Simulation summary

HSE06@PBE predicts that Al1 In2 N3 (I$\bar{4}$m2, no. 119) has a calculated band gap of 1.5 eV. In the lab, Ni5 Sc1 (P6/mmm) shows a = 4.69, c = 3.887 Å (diffraction). GGA-PBE predicts that Ni5 Sc1 (P6/mmm, no. 191) has a lattice constant a of 4.748 Å, a lattice constant c of 3.964 Å, a density of 7.262 g/cm³, a mean distance to the nearest neighbour of 2.447 Å, a shortest distance from Ni to its first shell of neighbours of 2.374 Å and a longest distance from Ni to its first shell of neighbours of 2.410 Å. GGA-PBEsol gives C1 Ge1 Pb2 (R3m, no. 160) a density of states within about 0.2 eV of the Fermi level of 0.222 states/eV per atom. rVV10 predicts that Ga1 K1 Mg2 (F$\bar{4}$3m, no. 216) has a density of states within about 0.2 eV of the Fermi level of 0.577 states/eV per atom and a mean Fermi velocity of 6.310 10⁵ m/s. In experiments on unstrained MoP (P-6m2), the volume is 14.35 Å³/atom (diffraction). revPBE gives hexagonal molybdenum phosphide (under biaxial strain of -3% in the (10$\bar{1}$0) plane) a volume of 14 Å³ per atom. r²SCAN gives fcc chromium dihydride (remark: not the ground state) a density of states within about 0.2 eV of the Fermi level of 0.285 states/eV per atom, a mean Fermi velocity of 4.621 10⁵ m/s, a spin polarisation near the Fermi level of 24.57 % and a largest spin moment on one atom of 3.221 μB. HSE gives a two-dimensional (2D) nanosheet of Mg1 O8 Sn6 Zn1 (biaxial in-plane strain ε = +1%) a calculated band gap of 3.5 eV. GGA-PBEsol gives a sheet of Bi2InSbTe6 a lattice constant a of 4.286 Å, a lattice constant b of 7.428 Å, a mean distance to the nearest neighbour of 2.988 Å and a height between the outermost atoms of 7.362 Å. rev-vdW-DF2 predicts that Pb4 S1 Se4 Sn1 (I4mm, no. 107) (+1% [100] uniaxial strain, lateral dimensions fixed) has an energy relative to the unstrained cell of 0.709 meV/atom and a uniaxial stress, positive in tension of 0.841 GPa. GFN1-xTB (tight binding) gives Ga4N3P (P3m1) a volume of 16 Å³ per atom. GGA-PBE gives Pb2ZrTiO6 (I4mm) (-1.6% biaxial strain in the (001) plane) an energy relative to the unstrained cell of 3.518 meV/atom and a mean in-plane stress, positive in tension of -1.944 GPa. PET-MAD-S 1.6 (machine-learned potential) gives Se1 Te2 Y4 (R$\bar{3}$m, no. 166) an elastic constant C44 of 42.41 GPa. GGA-PBEsol gives a two-dimensional (2D) nanosheet of S8 V1 W1 Zr2 (remark: not the ground state) a lattice constant a of 6.795 Å, a lattice constant b of 11.81 Å, a mean distance to the nearest neighbour of 2.421 Å and a height between the outermost atoms of 3.060 Å. GGA-PBEsol predicts that Ag2 H2 O1 S1 (Pm, no. 6) has a lattice constant b of 4.166 Å, a lattice constant c of 4.813 Å, a density of 5.322 g/cm³, a mean distance to the nearest neighbour of 1.544 Å and a β of the conventional cell of 97.35 °. GGA-PBE predicts that Cu1 F4 Fe1 (Cmmm, no. 65) has a volume of 12 Å³ per atom. In the lab, GaSb (F-43m) shows a shear modulus of 34.2 GPa (isotropic average of measured elastic constants), a Young's modulus of 88 GPa (zincblende, isotropic polycrystal average), a C11 of 88.4 GPa (cubic, single crystal), a C12 of 40.3 GPa (at 298 K, from ultrasonic wave velocities), a C44 of 43.16 GPa (single crystal, 298 K) and a Poisson's ratio of 0.31 (zincblende). DFT-LDA predicts that cubic gallium antimonide has a shear modulus (Hill average) of 34.45 GPa, a Young's modulus (Hill average) of 85.65 GPa, an elastic constant C11 of 88.18 GPa, an elastic constant C12 of 39.27 GPa, an elastic constant C44 of 43.34 GPa and a Poisson's ratio (Hill average) of 0.243. GGA-PBE predicts that Mg3 O4 Zn1 (Pm$\bar{3}$m, no. 221) has a formation energy of -2.4 eV per atom. PET-OMAD-S (machine-learned potential) predicts that Al4 As1 P3 (Cm, no. 8) has a formation energy of -0.5 eV per atom. rev-vdW-DF2 predicts that NbMoSe4 (P-6m2) has a volume of 21 Å³ per atom. PET-OMAD-S (machine-learned potential) predicts that a sheet of SnSb2Te4 (remark: without LO-TO splitting) has a highest zone-center phonon of 162 cm⁻¹. rev-vdW-DF2 gives Mo1 Nb1 S1 Se3 (P3m1, no. 156) a density of states at the Fermi level of 0.511 states/eV per atom, a shear modulus (Hill average) of 27.47 GPa, a Young's modulus (Hill average) of 69.62 GPa, an elastic constant C11 of 165.5 GPa, an elastic constant C12 of 47.53 GPa and an elastic constant C13 of 12.25 GPa. GFN1-xTB (tight binding) predicts that B6N5As (P-62m) has a hole mass (harmonic mean over directions) of 0.310 m_e, a shear modulus (Hill average) of 73.29 GPa, a Young's modulus (Hill average) of 184.9 GPa, an elastic constant C11 of 756.8 GPa and an elastic constant C12 of 256.0 GPa. GGA-PBE predicts that Ge1 Ti1 Zr2 (R$\bar{3}$m, no. 166) (remark: not the ground state) has a formation energy of -0.2 eV per atom. r²SCAN gives TiNbO4 (Pca21) a magnetic moment of 0.2 μB per atom. GGA-PBE gives Co1 Ge1 Pt1 Si1 (Pm, no. 6) ((100) plane strained biaxially by +3%, remaining dimensions unchanged) a density of states within about 0.2 eV of the Fermi level of 0.224 states/eV per atom. GGA-PBE predicts that F5 Mo2 (C2/c, no. 15) (remark: not the ground state) has a formation energy of -1.9 eV per atom. DFT-LDA predicts that Al6 Ta1 Ti1 (Cmmm, no. 65) (under biaxial strain of -3% in the (001) plane) has a volume of 14 Å³ per atom. Experiment gives NaFeO2 (Pna21) a volume of 13.60 Å³/atom (diffraction). SevenNet-l3i5 (machine-learned potential) predicts that NaFeO$_{2}$ (sodium ferrite) (C2/m, no. 12) has a volume of 11 Å³ per atom. SevenNet-0 (machine-learned potential) predicts that Ge1 Pt8 Si7 (Pm, no. 6) has a formation energy of -0.7 eV per atom. GGA-PBE predicts that W2Mo (Fmmm) (+1.5% uniaxial strain along [100]) has a lattice constant a of 3.224 Å, a lattice constant b of 4.487 Å, a lattice constant c of 13.40 Å, a density of 15.88 g/cm³, a mean distance to the nearest neighbour of 2.752 Å and a shortest distance from W to its first shell of neighbours of 2.752 Å. r²SCAN predicts that Nb1 O5 Ta1 (Pmc2$_{1}$, no. 26) has a volume of 17 Å³ per atom. PET-OMat-S (machine-learned potential) predicts that FeMnNi (Fmm2) (-1% uniaxial strain along [100]) has an energy relative to the unstrained cell of 0.274 meV/atom and a uniaxial stress, positive in tension of -0.722 GPa.